DFT results

CsVAs<sub>2</sub> (Fd-3m, No. 227) was studied in PBEsol, where its average volume per atom equals 36 Å³/atom.
Within r2SCAN, Mg<sub>4</sub>ZnSn (P4/mmm, No. 123) is found to have an average volume per atom of 24 Å³/atom.
NbIrCo<sub>2</sub> (P4/mmm, No. 123) (-0.8% biaxial strain in the (110) plane) was studied in HSE06, where its average volume per atom equals 13 Å³/atom.
Measurements on YNi (Pnma) find a volume of 20.34 Å³/atom (diffraction). Within MACE-MPA-0 (machine-learned potential), YNi (Cmcm, No. 63) is found to have an average volume per atom of 20 Å³/atom.
AuInSn2 (P4mm) was studied in r²SCAN+D3(BJ)-ATM, where its average volume per atom equals 23 Å³/atom.
HfMnFeP<sub>2</sub> (F222, No. 22) was studied in PBEsol, where its average volume per atom equals 13 Å³/atom.
Within SevenNet-l3i5 (machine-learned potential), Li2Ga2SeTe3 (C2) is found to have an average volume per atom of 29 Å³/atom.
CaGaAlS<sub>4</sub> (P4/nbm, No. 125) was studied in r2SCAN, where its average volume per atom equals 22 Å³/atom.
Within r2SCAN, Cd<sub>4</sub>S<sub>2</sub>SeTe (P4mm, No. 99) is found to have an average volume per atom of 23 Å³/atom.
Within PBEsol, Ba<sub>2</sub>AlGeP (P2<sub>1</sub>/m, No. 11) is found to have an average volume per atom of 29 Å³/atom.
Within PBEsol, Ga<sub>4</sub>PAs<sub>3</sub> (Pm, No. 6) is found to have an average volume per atom of 22 Å³/atom.
Experimentally, CrPt3 (Pm-3m) has a volume of 14.52 Å³/atom (diffraction). L12 CrPt3 (Pm-3m) was studied in PBEsol, where its average volume per atom equals 14 Å³/atom.
LaPdMnGe<sub>2</sub> (I-4m2, No. 119) (at 5 GPa) was studied in LDA, where its average volume per atom equals 17 Å³/atom.
CsRb<sub>2</sub>As (Fm-3m, No. 225) was studied in MS2, where its average volume per atom equals 39 Å³/atom.
Experiment gives CdS (P63mc) a volume of 25.12 Å³/atom (diffraction). wurtzite CdS (P63mc) was studied in PBEsol+D3, where its average volume per atom equals 24 Å³/atom.
In the lab, unstrained WP2 (Cmc21) shows a volume of 14.64 Å³/atom (diffraction). Within MACE-MPA-0 (machine-learned potential), beta-WP<sub>2</sub> (+1% biaxial strain in the (100) plane) is found to have an average volume per atom of 15 Å³/atom.
Eu<sub>2</sub>Pd<sub>3</sub> (Immm, No. 71) was studied in r2SCAN, where its average volume per atom equals 22 Å³/atom.
Within r2SCAN, GaNbF<sub>6</sub> (Fm-3m, No. 225) is found to have an average volume per atom of 23 Å³/atom.
AgHg2AlTe4 (I-42m) (at 3 GPa) was studied in r²SCAN+rVV10, where its average volume per atom equals 31 Å³/atom.
In5Ga2P3Sb4 (R3m) was studied in r2SCAN, where its average volume per atom equals 29 Å³/atom.
Within PBEsol, Nb<sub>6</sub>CN<sub>2</sub> (P-31m, No. 162) is found to have an average volume per atom of 13 Å³/atom.
As measured, LuVO4 (I41/amd) at ambient pressure has a volume of 12.80 Å³/atom (298 K, diffraction). scheelite LuVO<sub>4</sub> (at 20 GPa) was studied in HSE12s, where its average volume per atom equals 10 Å³/atom.
Experimentally, unstrained Ba2LaRuO6 (P-1) has a volume of 15.59 Å³/atom (diffraction). Ba2LaRuO6 (R-3) (-1% uniaxial strain along [11-20]) was studied in HSE06 (remark: not the ground state), where its average volume per atom equals 16 Å³/atom.
Within MACE-MPA-0 (machine-learned potential), YNb<sub>3</sub>Al<sub>8</sub> (R3m, No. 160) is found to have an average volume per atom of 17 Å³/atom.
GaAlTeS (P3m1, No. 156) was studied in r²SCAN+D3(BJ), where its average volume per atom equals 26 Å³/atom.
Within r2SCAN, NbWSi2C4 (P3m1) is found to have an average volume per atom of 12 Å³/atom.
AgIn<sub>2</sub>PSe<sub>2</sub> (I-4m2, No. 119) (+1% biaxial strain in the (001) plane) was studied in PBEsol, where its average volume per atom equals 27 Å³/atom.
Na<sub>2</sub>Al<sub>2</sub>OSe<sub>3</sub> (C2, No. 5) was studied in MACE-MPA-0+D3(BJ) (machine-learned potential), where its average volume per atom equals 21 Å³/atom.
Rb2AgRhH6 (P-3m1) was studied in PET-MAD-S 1.6 (machine-learned potential), where its average volume per atom equals 16 Å³/atom.
Measurements on unstrained SrZnO2 (Pnma) find a volume of 13.90 Å³/atom (diffraction). Within r2SCAN, SrZnO2 (R-3m) (-1% biaxial strain in the (10-10) plane) is found to have an average volume per atom of 19 Å³/atom.
In the lab, ZrSiSe (P4/nmm) shows a volume of 18.30 Å³/atom (diffraction). Within SCAN+rVV10, ZrSiSe (P4/nmm, No. 129) is found to have an average volume per atom of 19 Å³/atom.
VTeSe (P2/m, No. 10) was studied in rVV10, where its average volume per atom equals 24 Å³/atom.